When LiAuZn2 (space group Fm-3m) is calculated with BEEF-vdW, the volume is 15.6 Å³/atom.
When lithium silver bromide (LiAgBr2) (space group P4/mmm) is calculated with r2SCAN+rVV10, the volume is 22.6 Å³/atom.
When intermetallic Mo2Al (space group I4/mmm) is calculated with r2SCAN meta-GGA, the volume is 15.4 Å³/atom.
We ran r2SCAN meta-GGA on K2HfAs2O8 (space group P-3) and found that its volume is 17.1 Å³/atom.
When KLaS2 (space group R-3m) is calculated with r2SCAN meta-GGA, the volume is 29.2 Å³/atom. Experiment gives it a volume of 28.79 Å³/atom (300 K, diffraction).
When intermetallic Rh2ZrGa (space group I4/mmm) is calculated with r2SCAN meta-GGA, the volume is 15.5 Å³/atom.
When calcium thorium fluoride (CaThF6) (space group P321) is calculated with HSE06 hybrid DFT, the volume is 13.3 Å³/atom.
When intermetallic Nb2Pd (space group I4/mmm) is calculated with r2SCAN meta-GGA, the volume is 17.2 Å³/atom.
When AgSr2S2I2 (space group I4/mmm) is calculated with r2SCAN+rVV10, the volume is 29.2 Å³/atom.
When Au2GeS3 (space group Cmc2_1) is calculated with r2SCAN meta-GGA, the volume is 23.9 Å³/atom.
When Zn4SbBr5 (space group Pmm2) is calculated with r2SCAN+rVV10, the volume is 28.9 Å³/atom.
When thallium tantalum niobium selenide (Tl2TaNbSe4) (space group P-6m2) is calculated with r2SCAN meta-GGA, the volume is 23.2 Å³/atom.